| crystal | symmetry | method | result | observed |
|---|---|---|---|---|
| NaPbFeO4 | Pmc21 | r²SCAN+U | hole mass (along a) 1.6 m_e | - |
| Cu(C4H4N2)(SCN) | P21 | r²SCAN+rVV10 | hole mass (along b) 0.91 m_e; hole mass (along a) 3.0 m_e | - |
| CaMg2Bi2 | P-3m1 | r²SCAN+rVV10 | hole mass (in the ab plane) 0.73 m_e; hole mass (along c) 0.13 m_e | hole mass = 0.46 m_e (single crystal, density-of-states mass from room-temperature Seebeck and Hall data) |
| Rb2TiSe2S | P-1 | r²SCAN+rVV10 | hole mass (at 14° from [11−1]) 2.6 m_e; hole mass (at 13° from [011]) 5.5 m_e; hole mass (at 19° from the normal to the bc plane) 10 m_e | - |
| Ca2FeTa2O8 | C2/c | r²SCAN+U | hole mass (along c) 17 m_e; hole mass (along b) 49 m_e | - |
| C12H12Ag2CoN8 | P-421c | r²SCAN+rVV10 | hole mass (along c) 32 m_e | - |
| AcSeS | P21/c | r²SCAN+rVV10 | hole mass (along c) 0.12 m_e; hole mass (along b) 0.24 m_e; hole mass (along a) 12 m_e | - |
| BaYbSi4N7 | P63mc | DFT (r2SCAN) | hole mass (in the ab plane) 8.6 m_e; hole mass (along c) 0.82 m_e | - |
| YTaNi2Sn2 | Pmn21 | DFT (r2SCAN) | hole mass (along b) 0.60 m_e; hole mass (along c) 1.0 m_e; hole mass (along a) 2.3 m_e | - |
| RaCo2(PO4)2 | R-3 | r²SCAN+U | hole mass (in the ab plane) 5.0 m_e | - |
| C18H19NO2 | P-1 | r²SCAN+rVV10 | hole mass (at 4° from [1−10]) 12 m_e; hole mass (along c) 22 m_e | - |
| orthorhombic barium metaniobate | C2221 | DFT (r2SCAN) | hole mass (along a) 4.6 m_e; hole mass (along c) 4.8 m_e; hole mass (along b) 17 m_e | - |
| LiCuUS4 | Imm2 | DFT (r2SCAN) | hole mass (along b) 0.98 m_e; hole mass (along a) 1.8 m_e; hole mass (along c) 2.5 m_e | - |
| MnCrAsO6 | P42nm | r²SCAN+U | hole mass (in the ab plane) 3.4 m_e; hole mass (along c) 16 m_e | - |
| TaV2MoO6 | R3 | r²SCAN+U | hole mass (in the ab plane) 23 m_e | - |
| K3Pu2TiS6 | C2/m | DFT (r2SCAN) | hole mass (along b) 4.7 m_e; hole mass (along a) 5.8 m_e | - |
| TlTbSe2 | R-3m | r²SCAN+rVV10 | hole mass (in the ab plane) 0.43 m_e; hole mass (along c) 0.16 m_e | - |
| Ce3CrN6 | Cmc21 | DFT (r2SCAN) | hole mass (along c) 1.2 m_e; hole mass (along b) 5.4 m_e; hole mass (along a) 9.0 m_e | - |
| Ba3Al2P4 | Pnma | r²SCAN+rVV10 | hole mass (along a) 1.1 m_e; hole mass (along c) 1.3 m_e; hole mass (along b) 2.0 m_e | - |
| orthorhombic sodium manganese dioxide | - | r²SCAN+U | hole mass (along b) 0.44 m_e; hole mass (along a) 2.2 m_e | - |
| Li2NiF4 (lithium tetrafluoronickelate(II)) | Imma | r²SCAN+U | hole mass (along b) 10 m_e; hole mass (along a) 46 m_e | - |
| AgHg2GaF8 | C2/m | DFT (r2SCAN) | hole mass (along a) 1.4 m_e; hole mass (normal to the ab plane) 11 m_e; hole mass (along b) 43 m_e | - |
| AuIn2S3Cl | R-3m | DFT (r2SCAN) | hole mass (in the ab plane) 0.84 m_e; hole mass (along c) 15 m_e | - |
| Li4SmY3S8 | R-3m | DFT (r2SCAN) | hole mass (in the ab plane) 2.3 m_e; hole mass (along c) 0.45 m_e | - |